crystal; symmetry; system; theory; atomic volume [Å³/atom]; expt.
monoclinic C6Br6; P21/c; under biaxial strain of -1.5% in the (100) plane; HSE06+D3; 22.7; -
rhombohedral Al5NAs2Bi2; R3m; -; GGA-PBEsol; 23.3; -
PdAu2In6; C2/m; C2/m order; GGA-PBEsol; 22.4; -
tetragonal ZrRuCoGe; P42/mmc; -; GGA-PBEsol; 14.3; -
MoRh6Sn; P4/mmm; -1% biaxial strain in the (001) plane; SevenNet-0 (machine-learned potential); 15.0; -
monoclinic MgZrGa6; Cm; -; PET-OMAD-S (machine-learned potential); 16.9; -
monoclinic Fe3PtNi4; C2/m; under biaxial strain of -1.5% in the (010) plane; EAM (force field); 11.2; -
monoclinic TiTaO4; P21/c; -; SevenNet-0 (machine-learned potential); 11.4; -
monoclinic Os2Al3Ga; C2; -; AM05; 13.8; -
LaZnGa; Imma; -; GGA-PBEsol; 20.4; -
orthorhombic Co3Ge; Cmcm; moments aligned ferromagnetically; GGA-PBEsol; 10.9; -
tetragonal CeCoNiAs2; P4/nmm; -; GGA-PBEsol; 15.6; -
cubic TaRhCoZn; F-43m; under biaxial strain of +1.2% in the (110) plane; PET-OMat-S (machine-learned potential); 14.3; -
rhombohedral HgAl4As4Se; R3m; -; PET-OMAD-S+D3(BJ) (machine-learned potential); 23.1; -
A15 Ti3Ir; Pm-3n; +2.25% uniaxial strain along [110]; MACE-MPA-0 (machine-learned potential); 15.5; unstrained Ti3Ir (Pm-3n): volume 15.71 Å³/atom (diffraction)
trigonal In2TeSe; P3m1; -; HSE06+D3; 33.1; -